{"compound": "monoclinic Pt1 Si4 Ti3", "space_group": "P2₁/m", "system": "+1.2% axial strain in the [100] direction", "method": "GGA-PBE", "V/N [Å3/atom]": 15.1}
{"compound": "Al4P2AsSb", "space_group": "Pmm2", "system": "-1% uniaxial strain along [010]", "method": "SevenNet-l3i5 (machine-learned potential)", "V/N [Å3/atom]": 23.5}
{"compound": "monoclinic Ag3 O4 V1", "space_group": "C2/c", "method": "r²SCAN", "V/N [Å3/atom]": 14.4, "measured": "volume 14.55 Å³/atom (153 K, diffraction)"}
{"compound": "tetragonal I2 Li4 Pb1 Se2", "space_group": "P4/mmm", "method": "PET-MAD-S 1.6 (machine-learned potential)", "V/N [Å3/atom]": 27.8}
{"compound": "rhombohedral P7 Pt4 Sb1", "space_group": "R3", "method": "MACE-MPA-0 (machine-learned potential)", "V/N [Å3/atom]": 16.8}
{"compound": "cubic Au1 In1", "space_group": "Pm3̄m", "method": "PBE+D3(BJ)", "V/N [Å3/atom]": 20.4}
{"compound": "monoclinic ZrO2", "space_group": "P21/c", "method": "GGA-PBEsol", "V/N [Å3/atom]": 11.6, "measured": "volume 11.88 Å³/atom (diffraction)"}
{"compound": "rock-salt GeTe", "space_group": "Fm3̄m", "method": "GGA-PBEsol", "V/N [Å3/atom]": 26.2, "measured": "volume 26.81 Å³/atom (diffraction)"}